Crystal & Space group & Case & Theory & Remark & Result & measured \\
\hline
Th₂COF₂ & P2/m & - & r²SCAN, on the structure from r²SCAN+rVV10 & - & high-frequency dielectric constant calculated with r2SCAN 5.41 & - \\
CeN₂H₂ & P2₁/m & - & r²SCAN+rVV10 & - & net magnetization 0.00 μ_B/atom & - \\
V₂RhScO₈ & C2/m & - & r2SCAN & - & ΔH_f -2.49 eV/atom & - \\
InBe₂Cu₅ & P4/mmm & - & r2SCAN & - & theoretical density 8.03 g/cm³; decomposition energy (negative if stable) 25 meV/atom; atomization energy per atom 3.73 eV/atom; electronic density of states at the Fermi level N(E_F) 0.22 per eV per atom & - \\
(1 1 0) BaTlOBr surface & Pmmn & - & rev-vdW-DF2 & perhaps lowered by a distortion & surface energy per unit area 0.15 J/m² & - \\
Zn₄Mg₃Ge₄TeO₁₈ & P3 & - & PBEsol & - & net magnetization 0.00 μ_B/atom & - \\
K₂PO₄ & C2/m & - & r2SCAN & - & ΔH_f -2.23 eV/atom & - \\
GaTeI & Pmn2₁ & - & rev-vdW-DF2 & - & theoretical density 5.12 g/cm³; decomposition energy (negative if stable) -29 meV/atom & GaTeI (phase not stated): density = 4.75 g/cm³ \\
(1 0 0) Ga₃Fe₆Mn₃Ge₂ surface & Amm2 & - & RPBE & - & DFT-RPBE adsorption energy E_ads of N -1.49 eV; DFT-RPBE adsorption energy E_ads of O -1.10 eV; RPBE adsorption energy of N relative to that of O -0.39 eV & - \\
Pt/Ru(0001) at 190 °C with an interlayer of Cu and −0.2% strain on the slab & - & - & VASP (RPBE) & - & normalized first moment of the d-projected DOS -2.16 eV; lowest ΔE for place exchange with the second layer -0.07 eV; ΔE for CO adsorption -0.918 eV; atop M–CO stretch frequency 438 cm⁻¹; stretching frequency ν(C–O) for top-site CO 2073 cm⁻¹ & - \\
IrScAs & F-43m & - & PBE & - & average volume per atom 19.1 A^3/atom & - \\
MoS₂:Nb ([Nb] = 10^20.3 cm⁻³, growth temperature 700 °C, anion share 0.7) & - & - & VASP (PBEsol) & - & log10 of the free hole concentration p in cm⁻³ 20.30; acceptor ionisation energy 0.0980 eV; decimal logarithm of the solubility in atoms per cubic centimetre 20.64; chemical potential excess over saturation -0.182 eV & - \\
SnFeRh₂ & Fm-3m & - & r2SCAN & - & theoretical density 10.52 g/cm³; decomposition energy (negative if stable) 53 meV/atom; atomization energy per atom 5.03 eV/atom; electronic density of states at the Fermi level N(E_F) 0.52 per eV per atom & - \\
Sc-adjacent fourfold vacancy in the HfO₂ lattice at a Δμ(O) of −3 eV & - & - & our DFT code (r²SCAN, Freysoldt) & - & first-electron thermal trap depth below the CBM 1.84 eV; E_rel (first electron) 1.09 eV & - \\
ScAgS₂ & Cm & - & HSE06 & - & calculated E_g 2.00 eV & - \\
InOF & Fddd & - & r²SCAN+rVV10 & - & average volume per atom 12.5 A^3/atom & volume = 12.48 Å³/atom (diffraction) \\
(10-13) MoTiN₂ surface & P6₃/mmc & - & r2SCAN & - & surface energy per unit area 1.28 J/m² & - \\
ordered Mg₀.₂₅Zn₀.₇₅Te & Pnma & Sb on the Te site (SbTe) & r²SCAN+rVV10 & - & room-temperature linewidth of the acceptor emission band 0.30 eV; Huang-Rhys factor of the defect 14.7 & - \\
SiO2: α-quartz with 3 C and 1 H added, and 3 Si removed, in charge state +1, structure 82fa89 & - & - & r2SCAN & - & E − E_start -10.83 eV & - \\
Cu deposited on strained Pd(100) (ε = −2%) at 405 K with a flux of 0.02 ML/s & - & - & PBE hop and exchange barriers with kinetic Monte Carlo & - & fraction of atoms exchanged into the seed layer 0.1 % & - \\
α-niobium oxide phosphate & - & - & r²SCAN+rVV10 & - & net magnetization 0.00 μ_B/atom & - \\
Ir₂OsNi & P4/mmm & - & r2SCAN & - & largest atomic magnetic moment 0.69 μ_B; saturation magnetic polarisation J_s 0.20 T; unsigned degree of spin polarisation at E_F 34 %; ferromagnetic stabilization energy relative to the lowest competing magnetic order 8.8 meV per magnetic atom & - \\
α-AuSe & C2/m & - & r²SCAN+D4 & - & ΔH_f -0.11 eV/atom & AuSe (α, C2/m): formation enthalpy = -1.9 kcal/mol (298 K) \\
barium hydroxide bromide (Ba(OH)Br) & Pnma & - & r2SCAN & - & r2SCAN-calculated ε_inf 3.07 & - \\
(1 1 0) Al₄Pt₄Cs surface & I4/m & - & r2SCAN & - & WF 2.28 eV & - \\
yttrium selenide fluoride (YSeF) & Pmmn & (0 0 1)-oriented surface & HSE06, with the vacuum from r²SCAN+rVV10 & - & HSE06 ionization potential of the most stable surface 5.39 eV; E_vac − E_C (HSE06) 2.50 eV & - \\
TlBF₆ & P2₁ & - & r²SCAN+rVV10 & - & ΔH_f -2.54 eV/atom & - \\
P-aurous bromide & - & - & HSE06 & - & calculated E_g 2.53 eV & - \\
MoBS₃ & P-3m1 & - & r²SCAN+rVV10 & - & net magnetization 0.00 μ_B/atom & - \\
Al₂LuLaO₆ & R3 & - & r2SCAN & - & calculated direct band gap 5.58 eV & - \\
Al₃Ni₂La & Cmcm & - & r2SCAN & - & average volume per atom 16.8 A^3/atom & volume = 17.06 Å³/atom (diffraction) \\
Ca3PdSi & C2/m & - & r2SCAN & - & average volume per atom 27.1 A^3/atom & - \\